half-Heusler VRuSb in F-43m by HISS => calculated minimum direct band gap 1.912 eV
lithium platinum bromide Li2PtBr6 in No. 162, 2D form, 3-layer by HSE12s => calculated minimum direct band gap 3.037 eV
Ga3AlSeTe5 in Cm by HSE06 => calculated minimum direct band gap 1.329 eV
(10-10)-oriented K2Pb2Ge2O7 surface in No. 147, 10.0 Å slab by HISS => calculated minimum direct band gap 4.098 eV
Re2SeTe3 in P-1 by HSE06+D3 => calculated minimum direct band gap 1.362 eV
francium silver gold chloride Fr2AgAuCl6 in No. 139 by r2SCAN => calculated minimum direct band gap 0.805 eV
(001)-oriented scheelite-type CaMoO4 surface, 8.5 Å slab by LDA => calculated minimum direct band gap 3.236 eV; vs expt.: bulk CaMoO4 (tetragonal scheelite, I41/a): band gap 4.5 eV (single crystal, optical absorption)
strontium hafnium lead oxide Sr2HfPbO6 in No. 14, (010) face, 5.9 Å slab by HISS => calculated minimum direct band gap 4.249 eV
(010)-oriented Cd2Zn3Se2Te3 surface in No. 8, 4.3 Å slab by HSE06 => calculated minimum direct band gap 2.991 eV
barium osmium hydride Ba2OsH6 in No. 225, (111) face, 9.2 Å slab by rVV10 => calculated minimum direct band gap 1.390 eV
(11-20)-oriented Hg2ZnSTe2 surface in No. 156, 4.4 Å slab by HSE06 => calculated minimum direct band gap 2.354 eV
LaGaSe2 in Pmc21, (010) surface, 11.6 Å film by HSE06 => calculated minimum direct band gap 1.490 eV
(11-20)-oriented Al5As3Sb2 surface in No. 160, 4.1 Å slab by HSE06 => calculated minimum direct band gap 2.527 eV
Sn4PtS9Se in No. 8, 2D form, 1 monolayer by HISS => calculated minimum direct band gap 2.769 eV
Ba2AgAuAs2 in P-6m2, (11-20) surface, 6.8 Å film by HSE06 => calculated minimum direct band gap 0.484 eV
zinc telluride ZnTe in No. 181 by HISS => calculated minimum direct band gap 1.667 eV; vs expt.: ZnTe (F-43m): band gap 2.26 eV (298 K)